Within DFT (PBEsol), Ge1 Mo1 W2 (space group Ama2, orthorhombic) is found to have a formation energy per atom of 0.00 eV atom⁻¹. Within DFT (LDA), Cr2 Hf1 N5 Ti2 (space group R3m, rhombohedral) (under biaxial strain of +0.8% in the (0001) plane) is found to have a magnetic moment of 0.51 Bohr magnetons per atom. Au1 Co1 In4 Sr2 (space group Amm2, orthorhombic) was studied in MACE-MPA-0 (machine-learned potential), where its GH equals 22.24 GPa, its VRH-averaged elastic modulus E equals 57.29 GPa, its Poisson's ratio from the Hill-averaged bulk and shear moduli equals 0.288, its aggregate compressional wave velocity VP equals 3.192 km s⁻¹, its speed of sound (shear waves, polycrystal) equals 1.742 km s⁻¹ and its Debye temperature ΘD from the average sound velocity equals 197.3 K. V4Ni (space group Fmmm) (at 12 GPa) was studied in r2SCAN+rVV10, where its N(E) within ~0.2 eV of EF equals 1.258 states/eV per atom. Within hybrid DFT (HSE06), Al1 Mn1 Pt2 (space group Cmmm, orthorhombic) (remark: not the ground state) is found to have a N(E) within ~0.2 eV of EF of 0.186 states/eV per atom, a spin polarisation near the Fermi level of 10.82 % and a largest on-site spin moment of 4.302 Bohr magnetons. Within HISS, C5FeO5 (space group C2/c) is found to have a CBM effective mass of 3.35 m_0. Within MACE-MPA-0 (machine-learned potential), Bi1 In2 Se1 (space group R-3m, rhombohedral) is found to have a GH of 10.11 GPa, a VRH-averaged elastic modulus E of 27.89 GPa, an elastic modulus C11 of 52.95 GPa, an elastic modulus C12 of 32.18 GPa, an elastic modulus C13 of 34.52 GPa and an elastic modulus C33 of 40.94 GPa. Ga6 Mn1 (space group Cmcm, orthorhombic) was studied in DFT (PBEsol) (remark: doubtful), where its mass per unit volume equals 7.338 g/cm3 and its b-axis length equals 6.464 Å. CuAl2-type FeSn2 (under biaxial strain of -1.6% in the (001) plane) was studied in PET-OMat-S (machine-learned potential), where its atomic volume equals 18.7 Å3/atom. As measured, unstrained FeSn2 (I4/mcm) has a volume of 18.97 Å³/atom (diffraction). Within DFT (PBEsol), Pt5 Sc1 Sn2 (space group I4/mmm, tetragonal) is found to have a formation energy per atom of -0.58 eV atom⁻¹. Within OFR2, SiP (space group C2/m) is found to have a calculated band gap of 1.06 eV. Experiment gives SiP (Cmc21) a band gap of 1.71 eV. An isolated sheet of Am1 I1 O1 was studied in DFT (r2SCAN), where its largest on-site spin moment equals 5.442 Bohr magnetons. Within DFT (LDA), ilmenite CdSnO3 (-2% axial strain in the [11-20] direction) is found to have an E_strain of 2.741 meV/atom and a tension-positive uniaxial stress of -3.328 GPa. C3H12AlN (space group R3m, rhombohedral) (+3.6% biaxial strain parallel to (11-20), zero out-of-plane strain) was studied in v2-sregTM, where its CBM effective mass equals 1.73 m_0. F3 Ga2 (space group C2/m, monoclinic) (at a pressure of 8 GPa) was studied in PBEsol0, where its calculated band gap equals 3.48 eV. Within DFT (r2SCAN), Co1 Fe1 (space group R-3m, rhombohedral) (remark: doubtful: it relaxed to a cell whose proportions differ from the given one's by over 8%) is found to have a N(E) within ~0.2 eV of EF of 0.679 states/eV per atom, an average Fermi velocity of 4.182 10⁵ m/s, a spin polarisation near the Fermi level of -63.73 % and a largest on-site spin moment of 2.927 Bohr magnetons. When Co1 Fe1 (CuZn type, Pm-3m) is measured, the ordered moment is 3 μB (for Fe, ordered state). Within DFT (PBEsol), Co5 Fe2 Ni3 (space group C2/m, monoclinic) is found to have an average nearest-neighbor distance at the 12-coordinate Co site of 2.458 Å. Within DFT (r2SCAN), Mn2Co3Si (space group P63/mmc) is found to have a mass per unit volume of 7.174 g/cm3, an avg. NN distance rNN of 2.447 Å, a unit-cell parameter a of 4.705 Å, a lattice parameter c of 7.601 Å and an average nearest-neighbor distance at the 16-coordinate Mn site of 2.776 Å. Within rVV10, C14H24Sn2 (space group C2/m, monoclinic) is found to have a calculated smallest direct gap of 4.366 eV. hcp Al (+1.6% axial strain in the [0001] direction) was studied in DFT (PBEsol) (remark: doubtful: the k-mesh, or the interpolation on it, may be too coarse), where its atomic volume equals 16.5 Å3/atom. Experimentally, unstrained Al (Fm-3m) has a volume of 16.60 Å³/atom (diffraction). C4Se6 (space group P21/c) was studied in HSE06+D3(BJ), where its calculated band gap equals 1.78 eV. Within rev-vdW-DF2, S1 Sn1 Te1 (space group P3m1, trigonal) is found to have an atomic volume of 27.1 Å3/atom. NiAs-type IrSn was studied in RPA@r2SCAN, where its formation energy per atom equals -0.29 eV atom⁻¹. Co2 La3 Ni1 Sn3 (space group P-62m, hexagonal) was studied in DFT (r2SCAN), where its mass per unit volume equals 8.067 g/cm3, its avg. NN distance rNN equals 2.864 Å, its unit-cell parameter a equals 7.396 Å, its lattice parameter c equals 4.125 Å and its average nearest-neighbor distance at the 9-coordinate Co site equals 2.967 Å. Within DFT (r2SCAN), Co2 Fe4 Ni3 Pd1 (space group Amm2, orthorhombic) is found to have a mass per unit volume of 8.922 g/cm3, an avg. NN distance rNN of 2.497 Å, a unit-cell parameter a of 3.501 Å, a b-axis length of 3.668 Å, a lattice parameter c of 18.08 Å and an average nearest-neighbor distance at the 12-coordinate Pd site of 2.567 Å. Within DFT (r2SCAN), Al3 Cr4 (space group I4/mmm, tetragonal) (remark: doubtful) is found to have an atomic volume of 13.4 Å3/atom. CeRu2CP (space group Cmcm) (+0.75% biaxial strain in the (001) plane) was studied in DFT (r2SCAN), where its atomic volume equals 15.1 Å3/atom. Co3Ga2Ge2 (space group R-3m) was studied in DFT (PBEsol), where its atomic volume equals 12.7 Å3/atom. Ag2 Al1 Zn5 (space group Pbam, orthorhombic) (under biaxial strain of +2% in the (010) plane) was studied in DFT (r2SCAN), where its largest Zn–ligand distance in the first coordination shell equals 2.901 Å and its relative change in the (010) interplanar spacing equals -1.777 %. Mn3 Nb1 Ti2 (space group P4/mmm, tetragonal) (-2.25% axial strain in the [001] direction) was studied in DFT (PBEsol), where its N(E) within ~0.2 eV of EF equals 0.871 states/eV per atom, its E_strain equals 7.012 meV/atom and its tension-positive uniaxial stress equals -7.648 GPa. Cl4 Hf2 Se1 Te3 (space group Cm, monoclinic) (at the lattice parameters of Hf2Te3SCl4) was studied in HSEsol, where its calculated smallest direct gap equals 1.238 eV. C38H22 (space group P21/c, monoclinic) (at a pressure of 0.5 GPa) was studied in r2SCAN+D3(BJ) (remark: doubtful: two programs disagree under rVV10), where its CBM effective mass equals 2.95 m_0.